Simulation summary

We ran DFT-PBEsol on Pb2FeNbO6 (Fm-3m) and found that its electronic density of states near the Fermi level (within about 0.4 eV) is 0.184 states/eV per atom, its spin polarization near E_F is 1.11 % and its maximum site-projected spin moment is 3.905 μB. In experiments on PbFe0.5Nb0.5O3 (alloy, rhombohedral perovskite, R3), the ordered moment is 0.8 μB (polycrystal, for Fe, 77 K, neutron diffraction).
When Hf4Ti4Al15Ga (Imm2) (short dopant–dopant distance) is calculated with hybrid DFT (HSE06), the electronic density of states near the Fermi level (within about 0.4 eV) is 0.248 states/eV per atom.
We ran hybrid DFT (HSE06) on hafnium dodecaboride (HfB12) (Fm-3m) and found that its electronic density of states near the Fermi level (within about 0.4 eV) is 0.084 states/eV per atom.
We ran v2-sregTM on a (101) film of CuGa2Te4 (about 10 Å thick, orientation given in the ordered crystal's axes, with selenium in place of the outermost tellurium) and found that its electronic density of states near the Fermi level (within about 0.2 eV) is 0.588 states/eV per atom.
When a sheet of GeI2 (P63mc) (2 layers) is calculated with r2SCAN+rVV10, the valence band maximum below the vacuum level is 6.0 eV.
When Zr3SeS (Cmcm) is calculated with PET-MAD-S 1.6 (machine-learned potential), the shear sound speed (polycrystalline) is 2.672 km/s and the Debye temperature Θ_D from the average sound velocity is 319.6 K.
We ran DFT-PBEsol on Si substituting for In (site 3 of 3) in Pt3In2 (P63/mmc) (1 in 16) and found that its electronic density of states near the Fermi level (within about 0.4 eV) is 0.222 states/eV per atom.
When TaRuCoPt (Pmmm) is calculated with DFT (r2SCAN), the electronic density of states near the Fermi level (within about 0.4 eV) is 0.644 states/eV per atom.
When O substituting for F in Cs2NaTlF6 (Fm-3m) (dopant: O, 4.17%) is calculated with DFT (r2SCAN), the lattice parameter along the a axis is 9.003 Å, the ⟨d_NN⟩ (dopant site, 2-fold coordination) is 2.285 Å and the relative variation of the volume per atom is 0.359 %.
When the (101) surface of Sc3Ir2Zn (P4/mmm) (9.1 Å film) is calculated with DFT (LDA) (remark: doubtful), the electronic density of states near the Fermi level (within about 0.2 eV) is 0.825 states/eV per atom.
We ran HISS on Cu substituting for Si in thortveitite-type lutetium disilicate (1/6 substitution) and found that its computed maximum gap around the Fermi energy is 4.049 eV, its computed energy of the lowest unoccupied state relative to the highest occupied state is 2.793 eV, its total spin magnetic moment of the cell is 3 μB and its maximum site-projected spin moment is 1.177 μB. Experiment gives undoped Lu2Si2O7 (C2/m) an optical gap of 7.15 eV (10 K, exciton peak in synchrotron VUV luminescence excitation).
When a neutral Br vacancy in Cs2NaInBr6 (Fm-3m) (30-atom simulation cell, with respect to the elemental phases) is calculated with mBEEF (remark: doubtful: it includes the strain energy of another functional's geometry), the formation enthalpy is 2.6 eV.
When Sc3Hf2N4 (C2/m) is calculated with r2SCAN+SOC, the electronic density of states near the Fermi level (within about 0.4 eV) is 0.330 states/eV per atom.
We ran DFT-PBEsol on the (100) surface of Ir2Si (Pnma) (7.9 Å film) and found that its work function is 5.1 eV.
We ran PBEsol+D3(BJ) on Tl substituting for Cd in BeCd3Se4 (P-43m) (1/12 substitution) (remark: doubtful: it includes the strain energy of another functional's geometry) and found that its substitution energy E_sub is 1.4 eV.
When Y substituting for In in fluorite-type AuIn2 (1/16 substitution) is calculated with r2SCAN+SOC (remark: doubtful), the substitution energy E_sub is -1.1 eV.
We ran DFT-PBEsol on a neutral Ag vacancy in Sr3Ag2Ga7 (C2/m) (36-atom host supercell) and found that its electronic density of states near the Fermi level (within about 0.4 eV) is 0.400 states/eV per atom.
We ran DFT (r2SCAN) on Ta substituting for Nb in Hf2NbSb (P4/mmm) (1/8 substitution) and found that its lattice parameter along the a axis is 3.633 Å, its unit cell dimension c is 6.249 Å, its ⟨d_NN⟩ (dopant site, 10-fold coordination) is 3.020 Å and its relative variation of the volume per atom is -0.075 %.
When CdGePAs (010) (Cc) (4.1 Å slab) is calculated with DFT (LDA), the EA is 4.6 eV.
We ran DFT (r2SCAN) on the (101) facet of copper sulphate (CuSO4) (P-42c) (3.9 Å slab) and found that its computed band gap is 0.8 eV.
When Hf substituting for Ca in CaFe2Ni3 (P6/mmm) (1 in 6) is calculated with DFT-PBEsol (remark: doubtful), the total spin magnetic moment of the cell is 40.24 μB.
When Sb substituting for Al in manganese aluminum (MnAl) (P4/mmm) (1/16 substitution) is calculated with PET-OMat-S (machine-learned potential), the substitution energy E_sub is 1.4 eV.
When P substituting for O (6-fold site) in Ca6SnO8 (Fm-3m) (1/16 substitution) is calculated with sX-LDA, the computed maximum gap around the Fermi energy is 1.921 eV, the computed energy of the lowest unoccupied state relative to the highest occupied state is 0.000 eV, the total spin magnetic moment of the cell is 1 μB and the maximum site-projected spin moment is 0.402 μB.
We ran r2SCAN+SOC on Mg2LaZn4 (I4/mmm) and found that its formation enthalpy is -0.2 eV per atom.
When CsNa2Bi (0001) (P-3m1) (11.4 Å slab) is calculated with hybrid DFT (HSE06), the valence band maximum below the vacuum level is 1.6 eV.
When Cd substituting for Al in Co2AlSi2 (P-3m1) (1/9 substitution) is calculated with DFT-PBEsol, the electronic density of states near the Fermi level (within about 0.4 eV) is 0.368 states/eV per atom.
When a neutral Fe-on-Rh antisite defect (next to 4 Fe and 8 Rh) in FeRh4Co (Pmmm) (48-atom simulation cell, with respect to the elemental phases) is calculated with DFT-PBEsol (remark: doubtful: the cell isn't fully relaxed), the formation enthalpy is 0.2 eV.
We ran DFT (r2SCAN) on a neutral S self-interstitial in CdHg4SSe4 (Imm2) (30-atom simulation cell, with respect to the elemental phases) and found that its formation enthalpy is 1.1 eV.
When Pb substituting for Ti (site 3 of 5) in Ti5Cr2C2N5 (R3m) (dopant: Pb, 6.67%) is calculated with DFT-PBEsol, the lattice parameter along the a axis is 3.026 Å, the unit cell dimension c is 50.32 Å, the ⟨d_NN⟩ (dopant site, 6-fold coordination) is 2.322 Å and the relative variation of the volume per atom is 3.616 %.
We ran DFT-PBEsol on In4SnTe5 (I4/mmm) and found that its formation enthalpy is -0.3 eV per atom.
We ran DFT (r2SCAN) on Ta4VS8 (Cm) and found that its volume is 19 Å³/atom.
We ran HSE06+D3(BJ) on a sheet of Sb4S2SeTe3 (Cm) (1 layer) and found that its m_e* is 0.16 m₀.